Experiment gives LiNbS2 (P63/mmc) a volume of 15.49 Å³/atom (diffraction).
Q: What does MS2 give for LiNbS$_{2}$ in P$\bar{6}$m2, no. 187?
A: The atomic volume is 16.2 A^3/atom.

Q: What does MACE-MPA-0 (machine-learned potential) give for CuNi$_{2}$Ti$_{3}$ in P$\bar{3}$m1, no. 164?
A: The atomic volume is 14.0 A^3/atom.

Experimentally, unstrained IrSn (P63/mmc) has a volume of 19.05 Å³/atom (diffraction).
Q: What does BEEF-vdW give for NiAs-type IrSn in P6$_{3}$/mmc, no. 194 (-1.5% biaxial strain in the (11-20) plane)?
A: The atomic volume is 20.0 A^3/atom.

Task: estimate the SCAN+rVV10 result for TeAs2 in P-3m1 (at 0.5 GPa).
Answer: atomic volume 23.9 A^3/atom

Task: estimate the vdW-DF3-opt2 result for Au$_{6}$La$_{2}$Tl in P$\bar{3}$m1, no. 164.
Answer: atomic volume 22.8 A^3/atom

Q: What does SevenNet-l3i5 (machine-learned potential) give for CsAcSe2 in P63/mmc?
A: The atomic volume is 39.3 A^3/atom.

Task: estimate the PET-OMAD-S (machine-learned potential) result for Ge5SnSe4Te2 in Pmm2.
Answer: atomic volume 23.7 A^3/atom

Q: What does DFT-r2SCAN give for Al$_{4}$Ga$_{2}$P$_{3}$Sb$_{3}$ in P$\bar{4}$m2, no. 115?
A: The atomic volume is 24.6 A^3/atom.